DFT results

crystal  symmetry  method  plasma frequency of the Drude term [eV]  experimental value
ordered TiGe$_{1.5}$Si$_{0.5}$  #51  r²SCAN, from the optical spectrum  2.97  -
Sr$_{3}$DyO$_{4}$ (strontium dysprosium oxide)  #12  r²SCAN+rVV10, from the optical spectrum  3.91  -
CaAlZr$_{6}$N$_{8}$ (calcium aluminum zirconium nitride)  #156  r²SCAN, from the optical spectrum  4.93  -
zirconium mononitride  #194  r²SCAN+rVV10, from the optical spectrum  5.15  ZrN (Fm-3m): plasma energy 8.07 eV (film, 295 K, Drude-Lorentz fit to published optical spectra)
intermetallic Pr$_{2}$CdSn$_{4}$  #62  r²SCAN, from the optical spectrum  2.54  -
KMo3S3  P63/m  r²SCAN, from the optical spectrum  1.83  -
BaNd$_{3}$CuTe$_{4}$ (barium neodymium copper telluride)  #160  r²SCAN, from the optical spectrum  3.23  -
La3Mg2N4  R-3m  r²SCAN+rVV10, from the optical spectrum  3.09  -
Zn$_{3}$AlSe$_{4}$ (zinc aluminum selenide)  #215  r²SCAN, from the optical spectrum  3.55  -
CaNd$_{3}$Te$_{4}$ (calcium neodymium telluride)  #221  r²SCAN, from the optical spectrum  4.89  -
Sr$_{7}$LaBi$_{6}$Br$_{2}$ (strontium lanthanum bismuth bromide)  #123  r²SCAN+rVV10, from the optical spectrum  2.31  -
Ge$_{2}$TeCl$_{3}$  #156  r²SCAN+rVV10, from the optical spectrum  1.92  -